First-principles data

PBEsol run on NaF2H (space group R-3m) finished: E_f = -2.29 eV atom⁻¹ [observed: formation enthalpy -920.5 kJ/mol (298.15 K, evaluated thermochemical table)]
HISS+SOC run on HgCd2SSe2 (space group Imm2) finished: electron effective mass m* = 0.11 m₀
r2SCAN run on Cu4Pd3Sn3 (space group P3m1) finished: atomic volume = 17.6 Å³ per atom
rev-vdW-DF2 run on SnPtS3Te (space group P3m1), -0.8% uniaxial strain along [11-20] finished: calculated band gap = 0.00 eV
r2SCAN run on Mg2Co2Ge (space group P4/mbm) (remark: doubtful) finished: elastic constant C44 = 52.11 GPa, isotropic Poisson ratio (VRH) = 0.282, isotropic aggregate VP = 5.782 km s⁻¹, polycrystalline shear wave velocity = 3.184 km s⁻¹, θD from the mean sound velocity = 431.3 K
r2SCAN run on Na3PO4 (space group I-42m), on the lattice of Ag3PO4 finished: reciprocal of the direction-averaged inverse hole effective mass = 5.304 m₀
PBEsol run on Cu2CdSiTe4 (space group Ama2) finished: E_onset (α = 10 μm⁻¹) = 1.093 eV, reflectance at 589 nm = 35.53 %, refractive index at 589 nm = 3.660, extinction coefficient at 589 nm = 0.995, refractive index at 193 nm = 1.395, extinction coefficient at 193 nm = 2.239
RPA@r²SCAN run on Mo2Co2Al (space group Immm) finished: E_f = 0.10 eV atom⁻¹
r²SCAN+SOC run on TiB2 (space group P6/mmm), on the lattice of CrB2 finished: DOS near EF (about ±0.2 eV) = 0.108 states/eV per atom
r²SCAN+D3(BJ) run on C7H7NO3S (space group P-1), at 4 GPa finished: lowest q = 0 optical phonon frequency ν_opt (minus sign if imaginary) = 67.83 cm⁻¹
PBEsol run on Ti4GaC3 (space group P6_3/mmc), +2% biaxial strain in the (0001) plane finished: DOS near EF (about ±0.4 eV) = 0.263 states/eV per atom, strain energy Es = 12.54 meV per atom, ⟨σ∥⟩ (tension positive) = 8.419 GPa
r2SCAN run on CdHg2Zn2Se5 (space group R3m), R3m order with 0% unlike pairs finished: calculated band gap = 0.27 eV